Relaxed structures from a DFT study of Nb on Y's site in YOF (R-3m)

They can include metastable forms and reference structures, such as a clean host or a free molecule. Learned potentials proposed many of the starting structures, and made any amorphous part.

A periodic cell (F22NbO22Y21, charge +2), relaxed in r2SCAN with forces of up to 0.12 eV/Å left:
66
Lattice="7.5924 -6.5752 0 -7.5924 -2.1917 6.2998 -1.8981 -7.6711 -6.2998" pbc="T T T"
F -0.034 -8.781 -5.593
Y 3.768 -13.141 -4.649
Y -1.892 -9.871 -4.618
Y 1.877 -9.874 -4.536
O 3.789 -11.057 -3.953
O -1.916 -7.644 -3.958
O 1.828 -7.635 -3.959
O 1.969 -14.186 -3.933
O -0.055 -10.928 -3.907
O -0.011 -13.182 -2.276
O -5.733 -9.878 -2.324
O 1.952 -9.867 -2.303
O 5.695 -9.795 -2.35
O -1.888 -9.541 -2.178
O -0.266 -6.754 -2.166
O -3.527 -6.733 -2.148
Nb -1.9 -7.672 -1.919
Y 5.698 -7.63 -1.776
Y -3.872 -10.978 -1.685
Y 0.081 -10.979 -1.677
Y 3.85 -10.911 -1.704
Y -5.72 -7.727 -1.695
Y 1.935 -7.712 -1.689
Y -0.018 -4.332 -1.704
F 1.995 -12.088 -0.789
F -1.919 -11.924 -0.787
F 1.794 -5.526 -0.801
F -5.708 -12.03 -0.674
F -7.576 -8.791 -0.662
F 3.807 -8.779 -0.683
F -0.013 -2.203 -0.686
F -3.963 -8.891 -0.623
F 0.194 -8.895 -0.602
F -1.875 -5.268 -0.645
F -1.893 -7.658 0.196
F -1.888 -14.206 0.637
F 0.025 -11.127 0.697
F 5.714 -7.664 0.681
F -5.744 -7.631 0.695
F 1.991 -7.596 0.732
F -3.807 -4.354 0.739
F 3.709 -4.383 0.676
F 0.069 -4.341 0.718
F -3.822 -11.047 0.776
Y -1.897 -12.06 1.727
Y -7.587 -8.759 1.666
Y -3.831 -8.791 1.721
Y 0.028 -8.765 1.708
Y 3.806 -8.75 1.745
Y -5.683 -5.495 1.749
Y -1.902 -5.438 1.724
Y 1.891 -5.472 1.771
O -1.885 -9.801 2.21
O -3.751 -6.616 2.245
O -0.05 -6.583 2.244
O 1.88 -9.858 2.268
O -7.6 -6.669 2.378
O -1.83 -3.251 2.357
O -3.799 -8.787 4.006
O -0.003 -8.743 4.01
O -5.689 -5.472 3.989
O -1.936 -5.475 4.011
Y -3.817 -6.591 4.543
Y -0.034 -6.559 4.539
Y -5.716 -3.288 4.543
F -1.927 -7.651 5.638

A periodic cell (F22NbO22Y21, atomic moments summing to 1.7 μB), relaxed in r2SCAN with forces of up to 0.35 eV/Å left:
66
Lattice="7.5924 -6.5752 0 -7.5924 -2.1917 6.2998 -1.8981 -7.6711 -6.2998" pbc="T T T"
F -0.007 -8.768 -5.609
Y 3.806 -13.159 -4.552
Y 1.894 -9.863 -4.557
Y -1.9 -9.846 -4.552
O -0.013 -10.95 -3.99
O 3.792 -10.975 -3.997
O -1.901 -7.667 -4.001
O 1.886 -7.664 -3.998
O 0 -13.148 -2.286
O -5.704 -9.866 -2.293
O 1.907 -9.867 -2.289
O 5.692 -9.854 -2.298
O -1.897 -9.776 -2.265
O -3.722 -6.617 -2.263
O -0.076 -6.621 -2.266
Nb -1.9 -7.673 -1.795
Y 3.816 -10.971 -1.728
Y -3.799 -10.939 -1.732
Y 0.002 -10.937 -1.728
Y -5.678 -7.681 -1.725
Y 1.883 -7.681 -1.732
Y 5.689 -7.663 -1.741
Y -0.019 -4.397 -1.727
F -5.695 -12.05 -0.684
F 1.922 -12.065 -0.703
F -1.905 -12.026 -0.704
F -7.594 -8.771 -0.68
F -3.797 -8.77 -0.698
F 0.003 -8.768 -0.692
F 3.797 -8.768 -0.684
F -1.897 -5.475 -0.697
F 1.873 -5.494 -0.71
F -0.006 -2.191 -0.685
F -1.9 -7.669 0.614
F -1.899 -14.237 0.68
F -3.806 -10.965 0.699
F 0.006 -10.978 0.682
F -5.697 -7.672 0.686
F 1.909 -7.663 0.693
F 5.695 -7.666 0.69
F -3.79 -4.378 0.693
F 0.004 -4.378 0.688
F 3.775 -4.384 0.686
Y -1.9 -12.058 1.737
Y -7.605 -8.776 1.746
Y -3.794 -8.762 1.721
Y -0.007 -8.761 1.715
Y 3.797 -8.764 1.738
Y -5.695 -5.484 1.74
Y -1.896 -5.482 1.723
Y 1.898 -5.474 1.747
O -1.898 -9.857 2.278
O 1.892 -9.864 2.285
O -7.594 -6.591 2.305
O -3.79 -6.578 2.285
O -0.005 -6.577 2.284
O 3.807 -6.564 2.309
O -1.887 -3.281 2.303
O -3.799 -8.767 4.002
O -0.006 -8.762 4.001
O -5.698 -5.483 4.006
O -1.899 -5.476 4.005
Y -3.795 -6.574 4.562
Y -0.002 -6.571 4.56
Y -5.705 -3.29 4.56
F -1.902 -7.668 5.623

A periodic cell (F22NbO22Y21, charge -2), relaxed in r2SCAN with forces of up to 0.39 eV/Å left:
66
Lattice="7.5924 -6.5752 0 -7.5924 -2.1917 6.2998 -1.8981 -7.6711 -6.2998" pbc="T T T"
F 0.142 -8.886 -5.735
Y -1.919 -9.883 -4.586
Y 1.896 -9.872 -4.582
Y 3.93 -13.222 -4.375
O -1.709 -7.774 -4.41
O -0.024 -10.957 -3.981
O 3.765 -10.946 -4.005
O 1.904 -7.656 -4.018
O -0.028 -13.129 -2.263
O -5.739 -9.879 -2.29
O 1.883 -9.85 -2.34
O 5.685 -9.823 -2.258
O -1.865 -9.666 -2.31
O -0.103 -6.706 -2.303
Nb -2.099 -7.525 -2.184
O -3.932 -6.507 -1.993
Y -3.782 -10.881 -1.762
Y -0.024 -10.891 -1.726
Y 3.785 -10.942 -1.729
Y -5.722 -7.68 -1.715
Y 1.854 -7.685 -1.743
Y 5.677 -7.64 -1.707
Y -0.064 -4.453 -1.743
F -1.935 -11.943 -0.765
F -5.588 -12.061 -0.75
F -7.607 -8.78 -0.673
F -3.835 -8.802 -0.676
F 3.735 -8.767 -0.689
F -1.891 -5.512 -0.71
F 1.816 -5.515 -0.744
F -0.023 -2.202 -0.687
F 1.792 -11.937 -0.623
F 0.202 -8.875 -0.565
F -1.863 -14.124 0.633
F 3.691 -4.359 0.65
F -3.787 -10.961 0.711
F 5.626 -7.718 0.663
F -5.702 -7.629 0.675
F 1.942 -7.611 0.723
F -3.78 -4.38 0.691
F -0.011 -4.402 0.675
F -0.09 -10.998 0.755
F -1.906 -7.684 0.755
Y -3.784 -8.757 1.72
Y -0.034 -8.759 1.718
Y -7.585 -8.735 1.725
Y -5.704 -5.457 1.744
Y -1.906 -5.517 1.715
Y -1.921 -12.081 1.784
Y 3.802 -8.728 1.756
Y 1.907 -5.471 1.763
O -1.922 -9.858 2.327
O 1.878 -9.854 2.274
O -7.567 -6.555 2.327
O -3.821 -6.565 2.303
O 0.01 -6.574 2.297
O 3.77 -6.553 2.326
O -1.91 -3.321 2.299
O -3.806 -8.753 4.02
O -0.012 -8.759 4.02
O -5.702 -5.48 4.036
O -1.889 -5.497 3.984
Y -3.792 -6.565 4.583
Y -0.02 -6.561 4.576
Y -5.716 -3.303 4.566
F -1.896 -7.658 5.66

A periodic cell (F22NbO22Y21, charge -2, atomic moments summing to 1.7 μB), relaxed in r2SCAN with forces of up to 0.18 eV/Å left:
66
Lattice="7.5924 -6.5752 0 -7.5924 -2.1917 6.2998 -1.8981 -7.6711 -6.2998" pbc="T T T"
F 0.028 -8.798 -5.679
Y -1.821 -9.866 -4.558
Y 3.728 -13.109 -4.55
Y 1.864 -9.825 -4.512
O -2.007 -7.599 -4.16
O 0.05 -11.058 -4.029
O 3.81 -10.928 -4.027
O 0.025 -13.173 -2.28
O 1.994 -9.91 -2.253
O 5.708 -9.835 -2.308
Nb -1.309 -8.011 -2.273
O -3.952 -6.503 -2.349
O -1.947 -9.964 -2.247
O 0.066 -6.483 -2.228
Y 0.05 -10.938 -1.769
Y 1.902 -7.719 -1.784
Y -3.825 -10.965 -1.719
Y 3.849 -11.02 -1.729
Y -5.651 -7.679 -1.732
Y 5.682 -7.664 -1.728
Y -0.017 -4.357 -1.705
F -5.689 -12.054 -0.686
F -1.877 -12.07 -0.703
F -7.582 -8.793 -0.668
F 3.806 -8.757 -0.689
F 1.936 -5.479 -0.675
F -0.002 -2.183 -0.671
F 1.866 -12.038 -0.63
F -3.952 -8.856 -0.625
F -0.023 -8.787 -0.581
F -1.882 -5.297 -0.596
F -1.883 -14.214 0.655
F -3.755 -11.005 0.676
F -0.019 -10.972 0.701
F 1.886 -7.697 0.654
F 5.674 -7.696 0.66
F -5.721 -7.635 0.702
F -3.838 -4.373 0.709
F 0.061 -4.373 0.71
F 3.806 -4.373 0.669
F -1.892 -7.638 0.828
Y -1.896 -12.061 1.726
Y -7.552 -8.827 1.737
Y 3.804 -8.79 1.714
Y -3.74 -8.732 1.683
Y -0.029 -8.749 1.741
Y -5.726 -5.482 1.741
Y -1.895 -5.488 1.716
Y 1.908 -5.522 1.732
O -5.584 -9.832 2.237
O -1.891 -9.871 2.299
O 1.868 -9.861 2.287
O -7.6 -6.588 2.312
O 0.019 -6.564 2.313
O 3.773 -6.624 2.257
O -3.824 -6.543 2.303
O -1.89 -3.291 2.283
O -3.78 -8.757 4
O -0.007 -8.757 4.025
O -5.701 -5.465 4.026
O -1.898 -5.495 4.013
O -3.819 -2.219 3.972
Y -5.699 -3.279 4.547
Y -3.802 -6.578 4.562
Y 0.014 -6.556 4.583
F -1.903 -7.667 5.612

A periodic cell (F22NbO22Y21, charge -4), relaxed in r2SCAN with forces of up to 0.33 eV/Å left:
66
Lattice="7.5924 -6.5752 0 -7.5924 -2.1917 6.2998 -1.8981 -7.6711 -6.2998" pbc="T T T"
F 0.133 -8.877 -5.709
Y 1.902 -9.858 -4.594
Y -1.932 -9.877 -4.542
Y 3.877 -13.208 -4.423
O -1.734 -7.758 -4.418
O 0.009 -10.97 -3.999
O 3.728 -10.907 -4.032
O 1.943 -7.66 -4.033
O -0.011 -13.144 -2.252
O 1.916 -9.856 -2.347
O -1.73 -9.77 -2.294
Nb -2.244 -7.453 -2.335
O 0.041 -6.766 -2.285
O 5.695 -9.792 -2.218
O -3.98 -6.474 -1.992
Y -3.712 -10.752 -1.783
Y -0.135 -4.573 -1.757
Y 0.017 -10.912 -1.721
Y 3.82 -10.938 -1.739
Y -5.691 -7.735 -1.74
Y 1.881 -7.714 -1.718
Y 5.703 -7.639 -1.691
F -1.925 -11.967 -0.772
F -5.571 -12.045 -0.723
F -7.6 -8.796 -0.661
F 3.754 -8.79 -0.655
F 1.827 -5.517 -0.711
F -0.019 -2.186 -0.66
F 1.819 -11.903 -0.578
F -1.911 -5.502 -0.588
F 0.276 -8.936 -0.513
F -3.892 -8.809 -0.546
F -1.82 -14.106 0.606
F 5.618 -7.726 0.636
F 3.687 -4.352 0.628
F -3.729 -10.967 0.714
F -5.724 -7.607 0.687
F 1.947 -7.627 0.729
F -3.78 -4.373 0.734
F -0.004 -4.402 0.679
F -0.106 -11.029 0.783
F -1.889 -7.712 0.855
Y -0.02 -8.778 1.733
Y -1.904 -5.533 1.748
Y -1.914 -12.141 1.828
Y -3.764 -8.776 1.757
Y -7.592 -8.718 1.769
Y 3.853 -8.711 1.801
Y -5.689 -5.456 1.763
Y 1.896 -5.46 1.752
O 1.88 -9.858 2.293
O -3.826 -6.578 2.32
O 0.026 -6.579 2.306
O -7.517 -6.541 2.341
O 3.696 -6.539 2.298
O -1.891 -3.373 2.292
O -1.905 -9.882 2.36
O 0.001 -8.755 4.029
O -1.885 -5.512 3.997
O -3.881 -2.252 4.034
O -3.787 -8.751 4.059
O -5.691 -5.49 4.059
Y -3.787 -6.547 4.598
Y -0.005 -6.544 4.582
Y -5.725 -3.33 4.589
F -1.865 -7.653 5.652

A periodic cell (F22NbO22Y21, charge -4, atomic moments summing to 1.6 μB), relaxed in r2SCAN with forces of up to 0.36 eV/Å left:
66
Lattice="7.5924 -6.5752 0 -7.5924 -2.1917 6.2998 -1.8981 -7.6711 -6.2998" pbc="T T T"
F 0.147 -8.882 -5.698
Y 1.909 -9.855 -4.57
O -1.791 -7.729 -4.599
Y 3.862 -13.205 -4.481
Y -1.939 -9.866 -4.531
O 0.028 -10.964 -3.983
O 3.73 -10.951 -4.028
O 1.933 -7.658 -4.006
Nb -2.148 -7.528 -2.418
O -0.001 -13.153 -2.258
O 1.928 -9.863 -2.331
O -1.747 -9.804 -2.26
O 5.697 -9.763 -2.259
O 0.036 -6.73 -2.241
O -3.914 -6.523 -2.025
Y 3.864 -10.982 -1.753
Y -3.723 -10.783 -1.779
Y 0.039 -10.932 -1.717
Y -5.646 -7.75 -1.746
Y 1.896 -7.719 -1.711
Y 5.697 -7.64 -1.699
Y -0.133 -4.542 -1.749
F -1.91 -11.975 -0.759
F -5.577 -12.062 -0.71
F -7.591 -8.793 -0.656
F 3.748 -8.811 -0.668
F 1.859 -5.504 -0.697
F -0.026 -2.194 -0.662
F 1.858 -11.955 -0.608
F -4.027 -8.909 -0.484
F 0.244 -8.915 -0.532
F -1.912 -5.26 -0.488
F -1.838 -14.087 0.593
F 5.576 -7.736 0.613
F -1.911 -7.68 0.74
F -5.74 -7.59 0.719
F 1.946 -7.629 0.732
F 0.06 -4.383 0.717
F 3.738 -4.379 0.656
F -3.729 -11.012 0.752
F -0.081 -11.028 0.763
F -3.843 -4.36 0.788
Y -0.031 -8.764 1.725
Y -1.914 -12.135 1.814
Y -3.777 -8.765 1.761
Y -7.616 -8.709 1.779
Y 3.843 -8.73 1.795
Y -5.696 -5.453 1.769
Y -1.905 -5.527 1.762
Y 1.9 -5.458 1.763
O -1.905 -9.847 2.33
O 1.84 -9.848 2.304
O -3.816 -6.581 2.332
O 0.015 -6.582 2.302
O -7.529 -6.535 2.341
O 3.724 -6.537 2.293
O -1.892 -3.376 2.287
O -0.013 -8.745 4.038
O -1.879 -5.507 4.02
O -3.889 -2.27 4.017
O -3.786 -8.751 4.066
O -5.689 -5.484 4.058
Y -3.793 -6.545 4.602
Y 0.009 -6.545 4.585
Y -5.737 -3.317 4.595
F -1.876 -7.651 5.681

A periodic cell (F22NbO22Y21, charge -3, atomic moments summing to 0.8 μB), relaxed in r2SCAN with forces of up to 0.30 eV/Å left:
66
Lattice="7.5924 -6.5752 0 -7.5924 -2.1917 6.2998 -1.8981 -7.6711 -6.2998" pbc="T T T"
F 0.118 -8.866 -5.722
Y -1.934 -9.875 -4.562
Y 1.891 -9.857 -4.599
Y 3.875 -13.199 -4.446
O -1.748 -7.751 -4.408
O -0.008 -10.962 -4.008
O 3.735 -10.921 -4.039
O 1.923 -7.658 -4.033
O 1.9 -9.851 -2.353
O -0.024 -13.134 -2.268
O -5.764 -9.893 -2.274
O -1.764 -9.724 -2.305
Nb -2.222 -7.466 -2.291
O -0.019 -6.76 -2.299
O 5.687 -9.812 -2.245
O -3.975 -6.473 -2.033
Y -3.737 -10.792 -1.779
Y -0.11 -4.533 -1.758
Y 0.001 -10.901 -1.733
Y 3.799 -10.928 -1.748
Y -5.713 -7.707 -1.74
Y 1.866 -7.702 -1.734
Y 5.687 -7.643 -1.71
F -1.926 -11.954 -0.763
F -5.592 -12.047 -0.743
F -7.612 -8.779 -0.669
F 3.748 -8.775 -0.678
F 1.82 -5.514 -0.729
F -0.029 -2.199 -0.677
F 1.809 -11.93 -0.602
F -3.847 -8.779 -0.604
F -1.917 -5.53 -0.649
F 0.245 -8.912 -0.533
F -1.863 -14.123 0.611
F 5.617 -7.708 0.637
F 3.702 -4.359 0.63
F -3.766 -10.953 0.698
F -5.712 -7.623 0.676
F 1.942 -7.62 0.726
F -3.781 -4.371 0.703
F -0.023 -4.405 0.668
F -0.093 -11.015 0.773
F -1.894 -7.698 0.817
Y -3.774 -8.763 1.735
Y -0.029 -8.77 1.724
Y -7.592 -8.726 1.746
Y -5.7 -5.454 1.749
Y -1.909 -5.522 1.73
Y 1.89 -5.462 1.747
Y -1.92 -12.115 1.795
Y 3.83 -8.71 1.779
O -1.918 -9.878 2.337
O 1.881 -9.855 2.284
O -7.545 -6.558 2.324
O -3.828 -6.565 2.306
O 0.014 -6.574 2.299
O 3.724 -6.532 2.294
O -1.901 -3.343 2.29
O -0.011 -8.755 4.024
O -3.798 -8.749 4.034
O -5.71 -5.489 4.044
O -1.889 -5.491 3.99
Y -3.795 -6.55 4.578
Y -0.016 -6.546 4.57
Y -5.728 -3.318 4.574
F -1.892 -7.651 5.654

A periodic cell (F22NbO22Y21, charge -3, atomic moments summing to 2.4 μB), relaxed in r2SCAN with forces of up to 0.30 eV/Å left:
66
Lattice="7.5924 -6.5752 0 -7.5924 -2.1917 6.2998 -1.8981 -7.6711 -6.2998" pbc="T T T"
F 0.085 -8.835 -5.7
Y 1.884 -9.836 -4.588
Y 3.863 -13.128 -4.503
Y -1.907 -9.918 -4.534
O -1.821 -7.774 -4.359
O 3.712 -10.904 -4.058
O 0.029 -10.98 -4.028
O 1.911 -7.655 -4.032
O -0.007 -13.146 -2.274
O -1.887 -10.026 -2.338
O 1.899 -9.856 -2.337
Nb -1.979 -7.06 -2.315
O 0.127 -6.596 -2.26
O 5.683 -9.771 -2.224
O -4.039 -6.496 -2.176
Y 3.825 -10.965 -1.776
Y -0.082 -4.43 -1.765
Y -3.765 -10.911 -1.732
Y -0.013 -10.918 -1.722
Y -5.715 -7.717 -1.715
Y 1.895 -7.704 -1.733
Y 5.688 -7.635 -1.708
F -5.644 -12.074 -0.71
F -1.918 -12.071 -0.67
F -7.611 -8.784 -0.674
F 3.749 -8.778 -0.673
F 1.893 -5.448 -0.668
F -0.013 -2.184 -0.68
F 1.824 -11.949 -0.612
F -3.994 -8.877 -0.58
F 0.164 -8.86 -0.59
F -1.903 -5.539 -0.581
F -1.874 -14.186 0.61
F -3.763 -10.987 0.706
F -0.09 -10.974 0.733
F 5.619 -7.709 0.664
F -5.737 -7.603 0.691
F 1.923 -7.623 0.703
F -3.788 -4.386 0.683
F -0.016 -4.393 0.686
F 3.791 -4.4 0.668
F -1.914 -7.697 0.848
Y -3.784 -8.774 1.719
Y -0.054 -8.771 1.703
Y 3.785 -8.759 1.734
Y -1.911 -5.514 1.742
Y 1.92 -5.482 1.746
Y -5.694 -5.448 1.728
Y -1.914 -12.145 1.805
Y -7.627 -8.699 1.753
O -1.921 -9.882 2.333
O 1.864 -9.848 2.268
O -3.828 -6.566 2.313
O 0.019 -6.563 2.297
O 3.777 -6.589 2.301
O -7.524 -6.497 2.29
O -1.945 -3.317 2.282
O -0.008 -8.754 4.009
O -3.798 -8.748 4.035
O -5.699 -5.463 4.03
O -1.897 -5.5 4.006
O -3.847 -2.23 3.987
Y -3.817 -6.564 4.579
Y 0 -6.552 4.563
Y -5.721 -3.299 4.568
F -1.884 -7.656 5.643

A periodic cell (F22NbO22Y21, charge -1, atomic moments summing to 2.4 μB), relaxed in r2SCAN with forces of up to 0.15 eV/Å left:
66
Lattice="7.5924 -6.5752 0 -7.5924 -2.1917 6.2998 -1.8981 -7.6711 -6.2998" pbc="T T T"
F 0.021 -8.784 -5.626
Y 1.903 -9.859 -4.579
Y -1.902 -9.848 -4.556
Y 3.779 -13.148 -4.542
O -1.9 -7.653 -4.134
O -0.019 -10.957 -4.011
O 3.796 -10.975 -4
O 1.92 -7.671 -4.03
O -0.012 -13.144 -2.283
O 1.914 -9.871 -2.338
O -1.87 -9.767 -2.289
O 5.687 -9.845 -2.279
O -3.907 -6.559 -2.254
O 0.083 -6.606 -2.273
Nb -1.96 -7.509 -1.965
Y 3.783 -10.965 -1.737
Y -3.78 -10.889 -1.742
Y -0.014 -10.907 -1.734
Y -5.709 -7.69 -1.719
Y 1.902 -7.691 -1.73
Y 5.691 -7.659 -1.73
Y -0.01 -4.414 -1.727
F -1.91 -5.527 -0.769
F -5.678 -12.041 -0.698
F -1.914 -12.003 -0.743
F 1.875 -11.998 -0.655
F -7.606 -8.78 -0.669
F 3.777 -8.786 -0.68
F 1.902 -5.447 -0.665
F -0.005 -2.19 -0.676
F -4.021 -8.888 -0.561
F 0.2 -8.886 -0.581
F -1.913 -7.684 0.632
F -1.885 -14.182 0.659
F -3.769 -11.027 0.721
F -0.051 -11.029 0.724
F 5.661 -7.68 0.67
F -5.757 -7.614 0.712
F 1.934 -7.622 0.711
F -3.764 -4.393 0.688
F -0.039 -4.393 0.675
F 3.794 -4.373 0.692
Y -3.784 -8.761 1.717
Y -0.028 -8.757 1.699
Y 3.785 -8.761 1.73
Y -5.716 -5.477 1.737
Y -1.906 -5.496 1.724
Y 1.895 -5.478 1.748
Y -1.905 -12.063 1.754
Y -7.579 -8.759 1.755
O -1.906 -9.853 2.3
O 1.871 -9.863 2.265
O -7.601 -6.582 2.332
O -3.806 -6.573 2.292
O -0.009 -6.573 2.287
O 3.782 -6.574 2.294
O -1.89 -3.281 2.299
O -3.789 -8.757 4.027
O -0.009 -8.756 4.011
O -5.7 -5.473 4.013
O -1.903 -5.474 3.992
O -3.841 -2.21 3.974
Y -3.799 -6.563 4.563
Y -0.008 -6.557 4.568
Y -5.712 -3.285 4.558
F -1.898 -7.653 5.639

A periodic cell (F22NbO22Y21, charge +1, atomic moments summing to 0.9 μB), relaxed in r2SCAN:
66
Lattice="7.5924 -6.5752 0 -7.5924 -2.1917 6.2998 -1.8981 -7.6711 -6.2998" pbc="T T T"
F -0.021 -8.785 -5.603
Y 3.785 -13.157 -4.61
Y -1.897 -9.863 -4.582
Y 1.887 -9.873 -4.55
O 1.947 -14.208 -3.958
O 3.786 -11.046 -3.96
O -0.034 -10.948 -3.951
O -1.91 -7.646 -4.008
O 1.86 -7.644 -3.984
O -0.011 -13.17 -2.277
O -5.726 -9.875 -2.32
O 1.93 -9.864 -2.306
O 5.689 -9.812 -2.332
O -1.892 -9.617 -2.27
O -3.627 -6.734 -2.169
O -0.164 -6.748 -2.198
Nb -1.904 -7.613 -1.891
Y 5.697 -7.644 -1.765
Y -3.829 -10.95 -1.721
Y 0.027 -10.943 -1.706
Y 3.829 -10.935 -1.714
Y -5.716 -7.717 -1.7
Y 1.921 -7.706 -1.707
Y -0.018 -4.354 -1.708
F 1.955 -12.068 -0.767
F -1.92 -11.959 -0.767
F 1.825 -5.509 -0.769
F -5.687 -12.033 -0.688
F -7.584 -8.789 -0.661
F 3.8 -8.797 -0.687
F -1.885 -5.346 -0.705
F -0.009 -2.212 -0.696
F -3.933 -8.886 -0.619
F 0.139 -8.874 -0.607
F -1.905 -7.625 0.394
F -1.888 -14.198 0.647
F 0.007 -11.094 0.704
F 5.699 -7.672 0.677
F -5.736 -7.632 0.692
F 1.97 -7.618 0.714
F -3.804 -4.381 0.716
F 0.035 -4.372 0.707
F 3.733 -4.38 0.675
F -3.806 -11.045 0.767
Y -1.898 -12.065 1.737
Y -7.594 -8.768 1.703
Y -3.806 -8.777 1.708
Y 0.008 -8.763 1.699
Y 3.8 -8.764 1.739
Y -5.692 -5.494 1.746
Y -1.902 -5.48 1.712
Y 1.894 -5.477 1.763
O -1.888 -9.821 2.236
O 1.879 -9.861 2.267
O -3.777 -6.606 2.268
O -0.026 -6.588 2.263
O -1.862 -3.278 2.32
O -7.597 -6.651 2.365
O -3.794 -8.782 4.01
O -0.005 -8.754 4.01
O -5.691 -5.475 3.997
O -1.916 -5.482 3.998
Y -3.802 -6.583 4.547
Y -0.023 -6.567 4.545
Y -5.711 -3.289 4.544
F -1.913 -7.656 5.646

A periodic cell (F22NbO22Y21, charge -1, atomic moments summing to 1 μB), relaxed in r2SCAN:
66
Lattice="7.5924 -6.5752 0 -7.5924 -2.1917 6.2998 -1.8981 -7.6711 -6.2998" pbc="T T T"
F 0.021 -8.801 -5.638
Y -1.903 -9.877 -4.572
Y 1.888 -9.856 -4.573
Y 3.843 -13.144 -4.518
O -1.9 -7.737 -4.117
O -0.016 -10.964 -4
O 3.762 -10.958 -4.018
O 1.904 -7.661 -4.028
O -0.016 -13.149 -2.289
O -5.727 -9.877 -2.321
O 1.914 -9.878 -2.323
O 5.691 -9.811 -2.292
O -1.901 -9.739 -2.292
O -3.85 -6.655 -2.226
O 0.046 -6.661 -2.246
Nb -1.901 -7.51 -1.891
Y 3.839 -11.007 -1.766
Y -0.048 -4.432 -1.763
Y -3.783 -10.913 -1.742
Y -0.013 -10.915 -1.74
Y -5.728 -7.698 -1.723
Y 1.926 -7.704 -1.742
Y 5.695 -7.652 -1.742
F -5.675 -12.042 -0.709
F -1.913 -12.004 -0.74
F 1.889 -12.019 -0.687
F -7.619 -8.788 -0.667
F -3.894 -8.821 -0.658
F 0.09 -8.813 -0.657
F 3.784 -8.79 -0.694
F -1.893 -5.477 -0.665
F 1.893 -5.473 -0.696
F -0.009 -2.191 -0.695
F -1.903 -7.674 0.569
F -1.891 -14.195 0.651
F -3.78 -10.996 0.698
F -0.035 -11.005 0.69
F 5.662 -7.695 0.667
F -5.731 -7.648 0.685
F 1.927 -7.646 0.688
F -3.779 -4.387 0.679
F 0.001 -4.393 0.669
F 3.784 -4.377 0.677
Y -3.794 -8.768 1.697
Y -0.024 -8.765 1.687
Y 3.791 -8.763 1.723
Y -5.696 -5.479 1.721
Y -1.901 -5.491 1.722
Y 1.903 -5.48 1.731
Y -1.902 -12.084 1.753
Y -7.64 -8.757 1.776
O 1.876 -9.862 2.255
O -1.903 -9.847 2.269
O -7.563 -6.565 2.297
O -3.791 -6.583 2.274
O -0.009 -6.582 2.269
O 3.799 -6.569 2.293
O -1.895 -3.293 2.299
O -3.785 -8.757 4.004
O -0.006 -8.759 3.991
O -5.698 -5.482 4.003
O -1.901 -5.484 3.999
Y -5.714 -3.3 4.547
Y -3.803 -6.571 4.561
Y -0.009 -6.571 4.551
F -1.892 -7.662 5.642

A periodic cell (F22NbO22Y21, charge -2, atomic moments summing to 1.6 μB), relaxed in r2SCAN with forces of up to 0.33 eV/Å left:
66
Lattice="7.5924 -6.5752 0 -7.5924 -2.1917 6.2998 -1.8981 -7.6711 -6.2998" pbc="T T T"
F 0.089 -8.808 -5.693
Y -1.892 -9.917 -4.564
Y 1.894 -9.835 -4.596
Y 3.882 -13.119 -4.495
O -1.78 -7.773 -4.27
O 0.023 -10.974 -4.03
O 3.741 -10.903 -4.047
O 1.924 -7.646 -4.027
O -0.002 -13.131 -2.272
O -5.712 -9.874 -2.287
O -1.835 -9.847 -2.327
O 1.906 -9.848 -2.342
O 0.006 -6.721 -2.299
O 5.697 -9.807 -2.235
Nb -2.096 -7.271 -2.236
O -3.975 -6.485 -2.131
Y 3.808 -10.924 -1.753
Y -0.087 -4.489 -1.767
Y -3.732 -10.874 -1.734
Y -0.005 -10.897 -1.725
Y -5.725 -7.692 -1.705
Y 1.888 -7.693 -1.734
Y 5.7 -7.641 -1.707
F -5.638 -12.063 -0.715
F -1.905 -12.019 -0.696
F -7.6 -8.768 -0.677
F 3.768 -8.766 -0.678
F 1.847 -5.496 -0.711
F -0.003 -2.193 -0.677
F 1.839 -11.952 -0.618
F 0.212 -8.876 -0.561
F -3.867 -8.781 -0.632
F -1.931 -5.577 -0.646
F -1.869 -14.183 0.632
F -3.768 -10.952 0.687
F 5.655 -7.693 0.68
F -5.712 -7.625 0.684
F 1.958 -7.62 0.727
F -3.763 -4.368 0.689
F -0.029 -4.409 0.665
F 3.779 -4.402 0.658
F -0.062 -10.993 0.756
F -1.887 -7.688 0.845
Y -3.762 -8.76 1.725
Y -0.026 -8.767 1.718
Y -7.596 -8.727 1.732
Y -5.689 -5.454 1.742
Y -1.897 -5.509 1.742
Y -1.899 -12.109 1.792
Y 3.809 -8.743 1.754
Y 1.93 -5.482 1.752
O -1.906 -9.885 2.334
O 1.897 -9.852 2.285
O -7.536 -6.551 2.304
O -3.816 -6.556 2.31
O 0.031 -6.561 2.304
O 3.809 -6.56 2.322
O -1.904 -3.299 2.303
O 0.005 -8.756 4.019
O -3.785 -8.745 4.03
O -5.711 -5.484 4.034
O -1.886 -5.482 4.006
Y -3.804 -6.558 4.576
Y 0.002 -6.55 4.562
Y -5.705 -3.31 4.567
F -1.872 -7.654 5.65
